{"formula": "Al5BN6", "sg": "No. 146", "case": "Ge_B, 1/4 substitution", "xc": "DFT (r2SCAN)", "a-axis lattice constant [angstrom]": 5.274, "c [angstrom]": 14.78, "average bond length at the dopant site (4 nearest neighbors) [angstrom]": 2.036, "relative variation of the volume per atom [%]": 3.384}
{"formula": "Hf2ZrCN", "sg": "R3m", "case": "B substituting for N, 1 in 7", "xc": "DFT (PBE)", "a-axis lattice constant [angstrom]": 3.290, "c [angstrom]": 23.72, "average bond length at the dopant site (6 nearest neighbors) [angstrom]": 2.340, "relative variation of the volume per atom [%]": 0.986}
{"formula": "YTeF", "sg": "No. 166", "xc": "DFT (PBEsol)", "a-axis lattice constant [angstrom]": 4.092, "c [angstrom]": 29.32}
{"formula": "anti-Ruddlesden-Popper Ca4Sb2O", "sg": "I4/mmm", "xc": "DFT (r2SCAN)", "a-axis lattice constant [angstrom]": 4.697, "c [angstrom]": 16.31, "experiment": "a = 4.677, c = 16.342 Å (diffraction)"}
{"formula": "scandium indium aluminum nitride Sc3In2AlN6", "sg": "No. 12", "case": "C_N (next to 2 Al, 1 In and 3 Sc), x_C = 8.33%", "xc": "DFT (LDA)", "a-axis lattice constant [angstrom]": 16.43, "b [angstrom]": 3.178, "c [angstrom]": 5.350, "average bond length at the dopant site (6 nearest neighbors) [angstrom]": 2.222, "relative variation of the volume per atom [%]": 0.921}
{"formula": "Ti-In compound TiIn", "sg": "No. 187", "xc": "DFT (PBE)", "a-axis lattice constant [angstrom]": 3.096, "c [angstrom]": 4.850, "ρ_calc [g/cm³]": 6.710, "average nearest-neighbor distance [angstrom]": 3.013, "shortest interatomic distance [angstrom]": 3.013}
{"formula": "magnesium zinc indium oxide MgZn2In2O6", "sg": "No. 160", "xc": "DFT (PBEsol)", "a-axis lattice constant [angstrom]": 3.420, "c [angstrom]": 41.64}
{"formula": "hafnium zirconium nitride HfZr3N4", "sg": "No. 44", "case": "Cl_N (next to 2 Hf and 4 Zr), x_Cl = 6.25%", "xc": "DFT (r2SCAN)", "a-axis lattice constant [angstrom]": 3.198, "b [angstrom]": 11.11, "c [angstrom]": 5.541, "average bond length at the dopant site (6 nearest neighbors) [angstrom]": 2.479, "relative variation of the volume per atom [%]": 2.963}
{"formula": "MgZnSnSiO6", "sg": "No. 146", "xc": "DFT (PBEsol)", "a-axis lattice constant [angstrom]": 5.071, "c [angstrom]": 13.71, "ρ_calc [g/cm³]": 5.426, "average nearest-neighbor distance [angstrom]": 1.879, "average distance from Zn to its 3 nearest neighbors [angstrom]": 1.970, "average distance from Mg to its 3 nearest neighbors [angstrom]": 2.061}
{"formula": "wurtzite InN", "sg": "P63mc", "xc": "DFT (PBE)", "a-axis lattice constant [angstrom]": 3.582, "c [angstrom]": 5.792, "experiment": "a = 3.53, c = 5.7 Å (wurtzite, powder X-ray diffraction)"}
{"formula": "zirconium molybdenum telluride ZrMoTe8", "sg": "No. 89", "xc": "DFT (PBE)", "a-axis lattice constant [angstrom]": 6.566, "c [angstrom]": 7.028, "ρ_calc [g/cm³]": 6.620, "average nearest-neighbor distance [angstrom]": 2.869, "shortest interatomic distance [angstrom]": 2.857}
{"formula": "SnCoO2", "sg": "R-3m", "case": "Sb substituting for Sn, 1 in 7", "xc": "DFT (PBEsol)", "a-axis lattice constant [angstrom]": 2.977, "c [angstrom]": 18.96, "average bond length at the dopant site (2 nearest neighbors) [angstrom]": 2.235, "relative variation of the volume per atom [%]": 0.328}
{"formula": "lanthanum ruthenium phosphide LaRu2P2", "sg": "No. 139", "xc": "DFT (PBEsol)", "a-axis lattice constant [angstrom]": 4.012, "c [angstrom]": 10.61, "experiment": "a = 4.025, c = 10.662 Å (ThCr2Si2-type tetragonal, powder X-ray diffraction)"}
{"formula": "Cu-In compound CuIn4", "sg": "No. 68", "xc": "DFT (PBEsol)", "a-axis lattice constant [angstrom]": 6.144, "b [angstrom]": 11.91, "c [angstrom]": 6.181, "ρ_calc [g/cm³]": 7.678, "average nearest-neighbor distance [angstrom]": 2.719, "shortest interatomic distance [angstrom]": 2.719}
{"formula": "cobalt copper silicide CoCuSi2", "sg": "No. 26", "xc": "DFT (PBEsol)", "a-axis lattice constant [angstrom]": 3.364, "b [angstrom]": 5.621, "c [angstrom]": 5.141}
{"formula": "Sc4GeTe7", "sg": "No. 164", "xc": "r²SCAN+rVV10", "a-axis lattice constant [angstrom]": 4.146, "c [angstrom]": 23.86}
{"formula": "silver gold fluoride AgAuF4", "sg": "No. 69", "case": "K_Ag, 1/4 substitution", "xc": "DFT (r2SCAN)", "a-axis lattice constant [angstrom]": 8.158, "b [angstrom]": 8.162, "c [angstrom]": 10.88, "average bond length at the dopant site (8 nearest neighbors) [angstrom]": 2.636, "relative variation of the volume per atom [%]": 3.363}
{"formula": "InCuGa2O4", "sg": "P-6m2", "case": "F substituting for O (next to 1 Cu and 3 Ga), 1 in 16", "xc": "DFT (PBEsol)", "a-axis lattice constant [angstrom]": 2.992, "c [angstrom]": 12.50, "average bond length at the dopant site (4 nearest neighbors) [angstrom]": 2.101, "relative variation of the volume per atom [%]": 3.009}
{"formula": "TaNb5As3P3", "sg": "No. 8", "case": "Si_As (next to 4 Nb and 2 Ta), x_Si = 11.1%", "xc": "DFT (PBEsol)", "a-axis lattice constant [angstrom]": 11.89, "b [angstrom]": 3.384, "c [angstrom]": 10.12, "average bond length at the dopant site (6 nearest neighbors) [angstrom]": 2.590, "relative variation of the volume per atom [%]": -0.239}
{"formula": "Nb-V-W compound NbVW2", "sg": "No. 10", "case": "Re_W (next to 4 V and 4 W), x_Re = 12.5%", "xc": "DFT (PBE)", "a-axis lattice constant [angstrom]": 5.236, "b [angstrom]": 4.474, "c [angstrom]": 5.484, "average bond length at the dopant site (8 nearest neighbors) [angstrom]": 2.733, "relative variation of the volume per atom [%]": -0.575}
{"formula": "Ga3AlN2P2", "sg": "P3m1", "case": "Pb substituting for Al, 1 in 4", "xc": "DFT (PBEsol)", "a-axis lattice constant [angstrom]": 3.548, "c [angstrom]": 11.57, "average bond length at the dopant site (4 nearest neighbors) [angstrom]": 2.363, "relative variation of the volume per atom [%]": 3.877}
{"formula": "TaMoS2Se2", "sg": "No. 187", "case": "-3% biaxial strain in the (0001) plane, indexed on the ordered cell", "xc": "PBE+D3(BJ)", "a-axis lattice constant [angstrom]": 3.186, "c [angstrom]": 12.48}
{"formula": "strontium hafnium telluride SrHfTe6", "sg": "No. 38", "xc": "PBE+D3(BJ)", "a-axis lattice constant [angstrom]": 4.288, "b [angstrom]": 4.295, "c [angstrom]": 25.25, "ρ_calc [g/cm³]": 7.368, "average nearest-neighbor distance [angstrom]": 3.057, "average interlayer spacing [angstrom]": 12.62}
{"formula": "Si6As5P", "case": "two-dimensional (2D) nanosheet", "xc": "DFT (PBEsol)", "remark": "doubtful: the k-mesh, or the interpolation on it, may be too coarse", "a-axis lattice constant [angstrom]": 3.672, "b [angstrom]": 20.83}